According to PW91, Sc$_{4}$AlCu$_{3}$ (Im$\bar{3}$m, #229) has a DOS near E$_{F}$ (about ±0.4 eV) of 0.845 states/eV per atom.

According to LDA, fluorine substituting for oxygen (F$_\text{O}$) in α-tin(II) oxide (1 in 16) has a DOS near E$_{F}$ (about ±0.4 eV) of 0.079 states/eV per atom.

At the LDA level, scandium substituting for hafnium (Sc$_\text{Hf}$) (next to 4 Al, 6 Hf and 2 Zr) in Hf$_{2}$ZrAl (Pmm2, #25) (1 in 16) shows a DOS near E$_{F}$ (about ±0.4 eV) of 0.935 states/eV per atom.

At the PW91 level, Zr$_{5}$Ge$_{3}$ (P6$_{3}$/mcm, #193) shows a DOS near E$_{F}$ (about ±0.4 eV) of 0.560 states/eV per atom.

According to r2SCAN+D3(BJ), HfSnTe3S (Pm) has a DOS near E$_{F}$ (about ±0.4 eV) of 0.242 states/eV per atom and a formation energy referenced to the P2/m phases of HfSnS$_{4}$ and HfSnTe$_{4}$ of -21.24 meV per atom.

According to r2SCAN+rVV10, a neutral oxygen vacancy (Vac$_\text{O}$) (site 3 of 3) in NbV$_{3}$O$_{8}$ (Cmmm, #65) (24-atom cell) has a DOS near E$_{F}$ (about ±0.4 eV) of 0.274 states/eV per atom, a spin polarisation near the Fermi level of 99.62 %, a total magnetic moment per cell of 10 μ_B and a largest local spin magnetic moment μ$_{spin}$ of 1.358 μ_B.

At the r2SCAN level, Hf$_{3}$CN$_{2}$ (C2/c, #15) (remark: doubtful) shows a DOS near E$_{F}$ (about ±0.4 eV) of 0.213 states/eV per atom.

According to PBEsol, Li (metallic lithium) (R$\bar{3}$m, #166) has a DOS near E$_{F}$ (about ±0.4 eV) of 0.484 states/eV per atom, an orientationally averaged unscreened plasma frequency of 6.729 eV, an ab-plane unscreened plasma frequency of 6.735 eV, a Drude plasma frequency for light polarized along c of 6.717 eV, a direction-averaged resistivity scaling figure of merit (ρ$_{0λ}$) of 9.360 10⁻¹⁶ Ω m² and a resistivity–mean free path product in the basal plane of 9.356 10⁻¹⁶ Ω m². In experiments on Li (Im-3m), the plasma energy is 6.4 eV (by fitting optical data) and the plasma energy is 6.4 eV (Drude fit to optical data).

According to vdW-DF, Nb$_{5}$CrGa$_{2}$ (P$\bar{4}$m2, #115) has a DOS near E$_{F}$ (about ±0.4 eV) of 1.086 states/eV per atom, a spin polarisation near the Fermi level of -16.57 % and a largest local spin magnetic moment μ$_{spin}$ of 1.677 μ_B.

At the rev-vdW-DF2 level, TaWS2Se2 (P3m1) shows a DOS near E$_{F}$ (about ±0.4 eV) of 0.352 states/eV per atom.

At the PBEsol level, a neutral nickel vacancy (V$_\text{Ni}$) in L11 NiCu (R$\bar{3}$m, #166) (32-atom cell) (remark: doubtful) shows a DOS near E$_{F}$ (about ±0.4 eV) of 0.919 states/eV per atom, a spin polarisation near the Fermi level of -14.58 % and a total magnetic moment per cell of 2.078 μ_B.

According to LDA, a neutral interstitial hydrogen atom (H$_\text{i}$) in NiAs-type nickel bismuthide (32-atom cell) has a DOS near E$_{F}$ (about ±0.4 eV) of 0.629 states/eV per atom.

According to PBE+D3(BJ), cadmium substituting for tin (Cd$_\text{Sn}$) (site 4 of 4) in Ag$_{5}$CuSn$_{2}$ (Pm, #6) (25% Cd) has a DOS near E$_{F}$ (about ±0.4 eV) of 0.295 states/eV per atom.

At the PBEsol level, CsOs$_{2}$O$_{6}$ (I4$_{1}$/amd, #141) shows a DOS near E$_{F}$ (about ±0.4 eV) of 0.591 states/eV per atom.

At the LDA level, AuCu$_{2}$Sn$_{3}$ (C2/m, #12) shows a DOS near E$_{F}$ (about ±0.4 eV) of 0.343 states/eV per atom.

At the PBE level, ordered Ga$_{0.5}$In$_{0.5}$Sb (P3m1, #156) shows a DOS near E$_{F}$ (about ±0.4 eV) of 0.051 states/eV per atom.